DFT-r2SCAN predicts that a random alloy of BaNb₀.₇₅Zr₀.₂₅O₃ in Pm3̄m has a mean nearest-neighbor Zr–O bond distance of 2.10 angstrom and a mean nearest-neighbor Nb–O bond distance of 2.05 angstrom.
DFT-r2SCAN gives Ba₂NF(101̄4) surface in R3̄m (terminated by Ba over NF) a change in distance of the outermost Ba atoms from the slab midplane on relaxation of -0.02 angstrom.
DFT-r2SCAN predicts that the (120) surface of PtSnS in Pca21 (ending in Pt over Sn2S2) has a work function of 4.93 eV.
r²SCAN+rVV10 predicts that a random alloy of Nb₀.₃₈₁Pt₀.₆₁₉Se₂ in P3̄m1 has a mean nearest-neighbor Pt–Se bond distance of 2.52 angstrom and a mean nearest-neighbor Nb–Se bond distance of 2.63 angstrom.
r²SCAN with HSE06 band edges gives a substitutional Fe impurity at the Be site (FeBe) in BeCN₂ in I4̄m2 (remark: further charges may be stable) a no-phonon line energy for hole trapping by the defect in charge state -1 of 3.44 eV, a lattice reorganization energy λ (h⁺ capture, initial q = -1) of 0.33 eV, a peak photon energy emitted if hole capture by the -1 charge state is radiative of 3.11 eV and a free-to-bound emission linewidth at 300 K (hole capture in charge state -1) of 0.31 eV.
DFT-r2SCAN predicts that a random alloy of RuZr₀.₂₆₇Si₀.₇₃₃ in Pm3̄m has a mean nearest-neighbor Ru–Si bond distance of 2.58 angstrom and a mean nearest-neighbor Ru–Zr bond distance of 2.68 angstrom.
DFT-HSE06 predicts that BaZn₂O₃(001) surface in Immm (terminated by BaO over Zn, from the bulk band edges) has an ionization potential of 3.69 eV.
DFT-HSE06 predicts that AsOF(010) surface in Cc (terminated by AsF over O, from the bulk band edges) has an ionization potential of 7.27 eV.
r²SCAN with HSE06 band edges predicts that a vacancy on the Ca sublattice (VCa) in CaZnOS in P6₃mc (in the growth that favours it most) has an E_form (EF at midgap) of 2.42 eV.
r²SCAN+U predicts that La₂NiO₄(112) surface in P4₂/ncm (terminated by O over a half layer of O and LaO, from the bulk band edges) has a CBM depth below vacuum of 1.64 eV.
DFT-HSE06 predicts that interstitial F in bixbyite In2O3 in Ia-3 (remark: F_i can rearrange into a lower defect; shallow levels aren't counted) has a q_min (most negative stable charge) of -1 e.
r²SCAN with HSE06 band edges predicts that a substitutional O impurity at the S site (OS) in RuSbS in P2₁/c (in the growth that favours it most) (remark: further charges may be stable) has an E_form at the VBM (q = 0) of 1.44 eV, an E_form at the VBM (q = -1) of 2.67 eV and an E_form at the VBM (q = -2) of 4.06 eV.
r²SCAN+rVV10 predicts that Ag₂HgSnTe₄(110) surface in I4̄2m (terminated by Ag₂Te₂ over HgSnTe₂) has a work function of 5.41 eV.
DFT-r2SCAN gives IrV₃O₉ in C2/c a V/N of 15.4 A^3/atom.
In the lab, Nb2O5 (orthorhombic T-phase, Pbam) shows a band gap of 3.42 eV (powder, UV-vis spectroscopy). DFT-r2SCAN predicts that N-Nb2O5 in C2/m has a calculated minimum direct energy gap of 2.58 eV.
r²SCAN with HSE06 band edges predicts that Ce on Hf's site in HfTiO4 in P-1 (remark: further charges may be stable) has an unpaired electron number in the q = +2 state of 0.00, an unpaired electron number in the q = 0 state of 0.00 and an unpaired electron number in the q = -1 state of 1.
DFT-r2SCAN predicts that Ru diffusing interstitially in GaN (q = +2) (remark: At the highest saddle the closed shell isn't the lowest electronic state; If the spin changes on the way, to 2 unpaired electrons, the barrier in r2SCAN could be as low as 2.25 eV; If the spin changes on the way, to 2 unpaired electrons, the barrier in HSE06 could be as low as 2.46 eV) has a migration energy for two-dimensional diffusion in the (0 0 1) plane of 2.56 eV and an upper bound on the 3D migration barrier of 3.00 eV.
DFT-r2SCAN gives La₂Al₃Ge₄(101) surface in Cmce (terminated by La over Ge) a specific surface energy of 0.81 J m⁻².
r²SCAN with HSE06 band edges gives the H interstitial (Hᵢ) in Ag₃Sn₂Si₃P₆ in I4̄3m (in the growth that favours it most) (remark: further charges may be stable) an E_form at the VBM (q = +1) of 1.61 eV and an E_form at the VBM (q = -1) of 1.81 eV.
r²SCAN with HSE06 band edges predicts that a substitutional N impurity at the O site (NO) in Mg₃Nb₂O₈ in Cmce (site 8f at 0 0.0 0.24) has an emission FWHM at 300 K for electron capture in charge state 0 of 0.70 eV.
DFT-HSE06 predicts that the F-Hf pair (FO–HfAl) in theta-Al₂O₃ (remark: shallow levels aren't counted) has a q_max (most positive stable charge) of 2 e and a q_min (most negative stable charge) of -2 e.
DFT-HSE06 gives interstitial Tm in CsTmS2 in R-3m (remark: 4f levels left out) an ε(2+/3+) − Ev of 2.14 eV, an Ec − ε(2+/3+) of 0.86 eV, an ε(+/2+) − Ev of 2.39 eV and an Ec − ε(+/2+) of 0.61 eV.
DFT-HSE06 gives the (012) surface of SbAsSe3 in P21/m (ending in Se over Se and Sb, from the bulk band edges) an ionization potential of 5.32 eV.
DFT-HSE06 gives the O self-interstitial (Oᵢ) in Bi₂Al₄O₉ in Pbam (remark: further charges may be stable) an ε(−/0) − Ev of 1.67 eV, an Ec − ε(−/0) of 2.42 eV, an ε(2−/−) − Ev of 1.77 eV and an Ec − ε(2−/−) of 2.32 eV.